Simulation summary

Task: estimate the PBEsol result for In2GaAl3Sb6 in P-4m2.
Answer: elastic stiffness constant C13 37.62 GPa, elastic stiffness constant C33 72.82 GPa, elastic stiffness constant C44 33.20 GPa, ν_VRH 0.276, empirically estimated Vickers hardness 3.946 GPa and longitudinal wave speed cL in a polycrystal 4.112 km/s

Task: estimate the DD-r2SCANH result for SrCa2NAs in P4/mmm (on the lattice of SrCa2NSb).
Answer: computed E_gap 1.3 eV

Q: What does r2SCAN+D3(BJ) give for HfSnPt₂Se₈ in P2/m (+2.4% uniaxial strain along [100])?
A: The longest Se–neighbour distance in the first coordination sphere is 2.701 angstrom and the average transverse strain is -0.746 %.

Q: What does PBEsol give for NaIrTe₂ in P3̄m1?
A: The Debye temperature derived from elastic moduli is 212.0 K.

Task: estimate the rigid-ion Morse (force field) result for Sr4SnGeO8 in C2/m (remark: without LO-TO splitting).
Answer: ω_max(Γ) 878 1/cm

Q: What does MACE-MPA-0 (machine-learned potential) give for ZrSnO₄ in I4₁md (remark: without LO-TO splitting)?
A: The ω_max(Γ) is 729 1/cm.

Q: What does HSE06 give for Na₂CuPS₄ in I4̄?
A: The computed E_gap is 3.4 eV.

Q: What does MACE-MPA-0 (machine-learned potential) give for Cd₂Zn₂SeTe₃ in P4̄m2?
A: The elastic stiffness constant C44 is 21.85 GPa, the ν_VRH is 0.331, the longitudinal wave speed cL in a polycrystal is 3.433 km/s, the shear sound speed (polycrystalline) is 1.726 km/s and the Debye temperature derived from elastic moduli is 182.5 K.

Q: What does BEEF-vdW give for TiTaAlC in P-3m1?
A: The atomic volume is 14 Å3/atom.

Task: estimate the PBEsol result for ScIrCoGa in F-43m.
Answer: formation enthalpy -0.6 eV/atom

Q: What does HSE06 give for Ta₂GeC in P6₃/mmc?
A: The density of states within about 0.2 eV of the Fermi energy is 0.230 states/eV per atom, the Voigt–Reuss–Hill shear modulus is 120.4 GPa, the polycrystalline Young's modulus (Hill) is 307.0 GPa, the elastic stiffness constant C11 is 339.8 GPa, the elastic stiffness constant C12 is 160.3 GPa and the elastic stiffness constant C13 is 178.8 GPa.

Task: estimate the rVV10 result for monoclinic GaTe in C2/m (remark: without LO-TO splitting).
Answer: ω_max(Γ) 261 1/cm
In experiments on it, the highest zone-centre phonon is 284 cm⁻¹ (Raman scattering).

Q: What does r2SCAN give for LaYO₃ in P2₁/m?
A: The frequency of the lowest Γ-point optical mode (negative values denote imaginary frequencies) is 92.57 1/cm, the average electronic part of the relative permittivity is 3.531 and the mean long-wavelength refractive index is 1.879.

Task: estimate the r2SCAN+D3(BJ) result for CsNa₂H₂F in Immm.
Answer: atomic volume 18 Å3/atom

Task: estimate the PET-OMat-S (machine-learned potential) result for V₃Mo₅ in P4/mmm (at 16 GPa) (remark: without LO-TO splitting).
Answer: ω_max(Γ) 324 1/cm

Q: What does vdW-DF2 give for Ir₂CuZn in P4mm (+1.5% uniaxial strain along [100], other dimensions held)?
A: The density of states within about 0.2 eV of the Fermi energy is 0.932 states/eV per atom, the average vF is 3.012 10⁵ m/s, the energy relative to the unstrained structure is 2.754 meV/atom and the axial stress under uniaxial loading (tensile positive) is 3.700 GPa.